formula, symmetry, system, method, remark, result, expt.
CdSiN2, I-42d, at 15 GPa, r²SCAN, without LO-TO splitting, highest Γ-point phonon frequency 991 cm^-1, -
AlCoGe, "P4/nmm, #129", -, r²SCAN+rVV10, -, E_form -0.28 eV/atom, -
RhPt2Sn, P4/mmm, +2.4% uniaxial strain along [110], r²SCAN+SOC, -, volume per atom 16.0 Å^3/atom, -
Rh4As4SO3, Cm, -, r²SCAN+D3(BJ)-ATM, -, conduction-band effective mass 0.71 m₀, -
ordered Cs2Se0.5Te0.5, "P4/mmm, #123", -, HSE, -, theoretical minimum direct band gap 2.569 eV, -
ZrPdSn, F-43m, -1% biaxial strain in the (111) plane, r²SCAN, -, lattice parameter a 6.336 Å; ρ 8.265 g cm⁻³; average nearest-neighbour interatomic distance 2.736 Å; shortest Zr–neighbor distance in the first coordination shell 2.735 Å; largest Zr–ligand distance in the first coordination shell 2.769 Å; relative change in the (111) interplanar spacing 0.762 %, "unstrained ZrPdSn (AgAsMg type, F-43m): density = 8.32 g/cm³ (powder, X-ray density); unstrained ZrPdSn (F-43m): a = 6.321 Å (diffraction)"
LiPdSc2, "Immm, #71", -, DFT-LDA, -, D(E) averaged from about 0.4 eV below to about 0.4 eV above E_F 0.963 states/eV per atom, -
ordered InTe0.5Se0.5, "Cm, #8", +3% uniaxial strain along [010], r²SCAN+D3(BJ), -, volume per atom 30.1 Å^3/atom, -
MgPb4S3Se2, "I4mm, #107", -, optB88-vdW, -, volume per atom 27.7 Å^3/atom, -
Cs2TlGaSe6, Cm, -, GGA-PBEsol, "doubtful: differences from other cells or methods may come from unequal k-meshes, smearings or other settings; without LO-TO splitting", highest Γ-point phonon frequency 190 cm^-1, -
MgZnGeS4, I-4, -2.4% uniaxial strain along [110], HSE, -, theoretical energy gap 3.47 eV, -
Co2SbAsS2, P21, +3% uniaxial strain along [001], HSE, -, lowest ω_opt(Γ) (< 0 if imaginary) 130.3 cm^-1, -
Al2Ca3Se6, "R3, #146", -, r²SCAN, -, ρ 3.434 g cm⁻³; average nearest-neighbour interatomic distance 2.502 Å; lattice parameter a 7.340 Å; unit-cell parameter c 20.14 Å; mean distance between the Se site and its first-shell neighbors 2.507 Å, -
AgLiMgSe3SiTe, "P1, #1", -, HISS+SOC, -, volume per atom 25.6 Å^3/atom, -
stannite Cu2HgSiTe4, -, -0.8% uniaxial strain along [100], PET-OMat-S (machine-learned potential), -, "strain energy E_s 0.166 meV/atom; uniaxial stress (+ tensile, − compressive) -0.240 GPa", -
BaBi2S4, "R-3m, #166", -, r²SCAN+rVV10, -, volume per atom 27.8 Å^3/atom, -